Crystal & Symmetry & Case & Functional & Result & experiment \\
\hline
Ag13Mg3 & P4mm & - & PBEsol & a 4.069 Å; c-axis lattice parameter 16.28 Å; density 9.091 g/cm3; mean nearest-neighbour (NN) spacing 2.861 Å; shortest Mg–neighbor distance in the first coordination shell 2.857 Å; maximum distance from Mg to its first-shell neighbors 2.904 Å & - \\
ordered In0.5Ga1.5O3 & R3 & (0001)-plane biaxial strain: -1% & PBEsol & a 5.083 Å; c-axis lattice parameter 13.82 Å; density 6.767 g/cm3; mean nearest-neighbour (NN) spacing 1.946 Å; shortest Ga–neighbor distance in the first coordination shell 1.920 Å; maximum distance from Ga to its first-shell neighbors 2.100 Å & - \\
Mn3GeC & I4/mcm & - & PBE & a 5.265 Å; c-axis lattice parameter 8.078 Å & a = 5.38, c = 8.068 Å (diffraction) \\
ZrSi2GeO8 & P-1 & at 12 GPa & r²SCAN & a 4.359 Å; lattice parameter b 5.134 Å; c-axis lattice parameter 5.139 Å; density 5.390 g/cm3; mean nearest-neighbour (NN) spacing 1.787 Å; mean Zr-site bond distance (CN = 6) 2.043 Å & - \\
CsCNS & Pnma & - & PBEsol & a 7.942 Å; lattice parameter b 6.244 Å; c-axis lattice parameter 8.264 Å; density 3.095 g/cm3; mean nearest-neighbour (NN) spacing 1.785 Å; shortest C–neighbor distance in the first coordination shell 1.192 Å & a = 7.978, b = 6.332, c = 8.332 Å (diffraction, on the paper's own axes), density = 2.98 g/cm³ (orthorhombic) \\
CoNiO2 & R-3m & - & PBEsol & a 2.781 Å; c-axis lattice parameter 16.69 Å; density 6.671 g/cm3; mean nearest-neighbour (NN) spacing 1.820 Å; shortest Co–neighbor distance in the first coordination shell 1.882 Å; maximum distance from Co to its first-shell neighbors 1.882 Å & - \\
BiLiO3 & R-3 & - & r²SCAN & a 5.457 Å; c-axis lattice parameter 14.46 Å; density 7.050 g/cm3; mean nearest-neighbour (NN) spacing 2.089 Å & - \\
Sn2GePb & P3m1 & - & PBEsol & a 4.495 Å; c-axis lattice parameter 7.502 Å; density 6.543 g/cm3; mean nearest-neighbour (NN) spacing 2.749 Å; shortest Pb–neighbor distance in the first coordination shell 2.729 Å; maximum distance from Pb to its first-shell neighbors 2.834 Å & - \\